{"formula": "CoMn2O4S2", "sg": "Cm", "case": "ε_[010] = +0.8%, uniaxial", "xc": "rVV10", "DOS within ~0.2 eV of E_F [states/eV per atom]": 0.414, "maximum spin magnetic moment on a single atom [Bohr magnetons]": 2.610, "E(ε) − E(0) [meV atom⁻¹]": 0.251, "stress along the uniaxial loading direction (positive for tension) [GPa]": 0.895}
{"formula": "CoRuSc4", "sg": "P4/mmm", "xc": "DFT-r2SCAN", "magnetic moment per atom [μB/atom]": 0.16}
{"formula": "CdPd7", "sg": "Fm-3m", "case": "(110) in-plane biaxial strain of +2.4%", "xc": "DFT (LDA)", "DOS within ~0.2 eV of E_F [states/eV per atom]": 1.492}
{"formula": "BeCd6S7", "sg": "R3", "xc": "DFT-r2SCAN", "Debye temperature derived from elastic moduli [K]": 250.4}
{"formula": "HfN2Zn", "sg": "I4_1/amd", "xc": "RS-DDH", "computed energy gap [eV]": 1.88}
{"formula": "Ag2AsGaSe4", "sg": "I-4", "xc": "PBE0-1/3", "computed minimum direct energy gap [eV]": 2.828, "median photon energy hν for optical transitions [eV]": 5.296}
{"formula": "Ga2S3", "sg": "Cm", "expt.": "Ga2S3 (Cc): volume 21.34 Å³/atom (294 K, diffraction)", "xc": "DFT-PBEsol", "V/N [A^3/atom]": 23.7}
{"formula": "BiLaO6Pb2", "sg": "C2/m", "xc": "DFT-r2SCAN", "average of the 5 shortest interatomic distances from the Pb site [Å]": 2.601}